[DFT-PBEsol] yttrium scandium copper oxide (Y₂ScCu₃O₆) (C2/m): calculated smallest direct gap = 2.497 eV
[DFT (LDA)] antiperovskite Mg3NAs (Pm-3m): calculated smallest direct gap = 1.592 eV
[hybrid DFT (HSE06)] Pb₃SiO₈ (Immm): calculated smallest direct gap = 0.763 eV
[rev-vdW-DF2] 21R-SiC (R3m): calculated smallest direct gap = 2.984 eV [lab value: SiC (3C, F-43m): smallest direct gap = 5.8 eV (X5v-X1c critical point transition, assigned with band calculation, reflectivity)]
[hybrid DFT (HSE06)] Zn3Se2Te (Imm2): calculated smallest direct gap = 2.097 eV
[hybrid DFT (HSE06)] magnesium zinc rubidium fluoride (MgZnRb₂F₆) (Fm3̄m): calculated smallest direct gap = 8.045 eV
[GW (G0W0@HSE06)] HgZnSe2 (Cm), at 2 GPa: calculated smallest direct gap = 1.164 eV
[DD-r²SCANH] Sr₂Ca₂Mg₂AsP₃ (Cm), shear strain of +0.75% between the [001] and [010] directions: calculated smallest direct gap = 2.398 eV
[DFT (r2SCAN)] LiNO₂ (Imm2): calculated smallest direct gap = 2.579 eV
[DFT (LDA)] InGe₂NbO₈ (I4̄m2): calculated smallest direct gap = 3.152 eV
[hybrid DFT (HSE06)] YSAt (P21/m): calculated smallest direct gap = 3.939 eV
[DFT (r2SCAN)] aluminum nitride (AlN), shear strain of +3.38% between the [0001] and [112̄0] directions: calculated smallest direct gap = 4.823 eV [lab value: unstrained AlN (wurtzite, P63mc): band gap = 6.3 eV (298 K)]
[sX-LDA] gallium aluminum nitride (GaAl₃N₄) (P4̄m2), (001) biaxial strain, ε = -3.6%: calculated smallest direct gap = 4.493 eV [lab value: GaAl3N4 (alloy, P63mc): band gap = 5.2 eV (film, doped, 295 K, photoluminescence)]
[DFT (LDA)] zirconium platinum gallium antimonide (Zr₂Pt₂GaSb) (I4̄2d), ε_[110] = +2.4%, uniaxial: calculated smallest direct gap = 0.923 eV
[hybrid DFT (HSE06)] silver gallium telluride (AgGaTe₂) (P4̄m2): calculated smallest direct gap = 0.523 eV [lab value: AgGaTe2 (chalcopyrite, I-42d): band gap = 1.32 eV (300 K)]
[DD-PBE0] Sr₂SiF₈ (C2/m): calculated smallest direct gap = 12.54 eV